First-principles data

HSE06@PBE run on ordered Si₁.₅Ge₁.₅N₄ in Pm finished: theoretical smallest direct gap = 4.664 eV
PBE run on Ga2Al2Sb3As in R3m, -0.5% biaxial strain in the (11-20) plane finished: theoretical smallest direct gap = 0.172 eV
HSE06@PBE run on ordered Hf₀.₇₅Zr₀.₂₅O₂ in P4̄2m, under biaxial strain of +2% in the (001) plane finished: theoretical smallest direct gap = 6.070 eV
HSE06 run on Br3 Cl3 Cs2 Pb2 in P4̄m2, under biaxial strain of +1% in the (001) plane finished: theoretical smallest direct gap = 2.763 eV [measured: unstrained CsPbBr1.5Cl1.5 (alloy, Pnma): band gap = 2.72 eV]
HSE03 run on Cd1 Mg2 O6 Zn3 in R3, ε_[0001] = -1.2%, uniaxial finished: theoretical smallest direct gap = 2.725 eV
TPSS run on La1 Nb1 O6 Sr2 in Pmm2, under biaxial strain of -3% in the (001) plane finished: theoretical smallest direct gap = 3.027 eV
HSE06@PBE run on erniggliite (Tl₂As₂SnS₆), under biaxial strain of -2.4% in the (0001) plane finished: theoretical smallest direct gap = 2.039 eV [measured: unstrained Tl2As2SnS6 (P-3): band gap = 1.68 eV (powder, diffuse reflectance)]
PBE0@PBE run on alpha-quartz SiO₂ finished: theoretical smallest direct gap = 8.604 eV [measured: SiO2 (P42/mnm): optical gap = 8.75 eV (single crystal, 290 K, optical absorption threshold)]
r²SCAN run on Ge1 O8 Si1 Zn4 in I4̄ finished: theoretical smallest direct gap = 3.043 eV
HSE06 run on La2 O6 Pb1 Sn1 in R3̄ finished: theoretical smallest direct gap = 4.022 eV
HSE06 run on ordered Sn₀.₅Si₀.₅O₂ in P2, under biaxial strain of -0.8% in the (100) plane finished: theoretical smallest direct gap = 4.010 eV
LDA run on Li1 O1 Rb1 in P6₃/mmc finished: theoretical smallest direct gap = 2.568 eV